Computed values

Crystal; Space group; observed; Method; Mean atomic volume [Å3/atom]
Li5PTe; P4/mmm; -; PET-OMat-S (machine-learned potential); 17
C4Cl4S3; P-1, #2; volume 21.18 Å³/atom (180 K, diffraction); HSE06+D3(BJ); 21